r2SCAN gives AlB<sub>5</sub>P<sub>6</sub> (Cm) (uniaxial [100] strain of +1.6%) a theoretical minimum vertical band gap of 1.759 eV.

optB86b-vdW gives ordered Mg<sub>0.2</sub>Cd<sub>0.6</sub>Zn<sub>0.2</sub>Te (Cm) a theoretical minimum vertical band gap of 1.024 eV.

LDA predicts that an atomically thin sheet of CdI<sub>2</sub> has a theoretical minimum vertical band gap of 2.477 eV.

HSE06 predicts that an atomically thin sheet of HfS<sub>2</sub> has a theoretical minimum vertical band gap of 2.967 eV.

GW (G0W0 from PBE) predicts that GeSi3O8 (P2/m) (+2% biaxial strain in the (001) plane) has a theoretical minimum vertical band gap of 5.630 eV.

PBE gives ZrSiO<sub>4</sub> (Cmmm) a theoretical minimum vertical band gap of 1.295 eV.

HSE06@PBE gives beta-Ge<sub>3</sub>N<sub>4</sub> a theoretical minimum vertical band gap of 3.640 eV.

HSE06@PBE predicts that ordered Ga<sub>0.5</sub>Al<sub>0.5</sub>As<sub>0.5</sub>P<sub>0.5</sub> (Cm) (+3% uniaxial deformation along [100], cell otherwise fixed) has a theoretical minimum vertical band gap of 2.056 eV.

HSE06@PBE predicts that ordered LiTa<sub>0.5</sub>Nb<sub>0.5</sub>O<sub>3</sub> (R-3) (uniaxial [11-20] strain of +3%) has a theoretical minimum vertical band gap of 4.808 eV.

In experiments on Al2O3 (R-3c), the band gap is 8.8 eV. HSE06 predicts that Al<sub>2</sub>O<sub>3</sub> (R-3) has a theoretical minimum vertical band gap of 7.511 eV.

LAK gives KScSn2O6 (Pmm2) a theoretical minimum vertical band gap of 2.482 eV.

HSE06@PBE predicts that antifluorite Be<sub>2</sub>C (uniaxial [110] strain of +1.5%) has a theoretical minimum vertical band gap of 4.876 eV.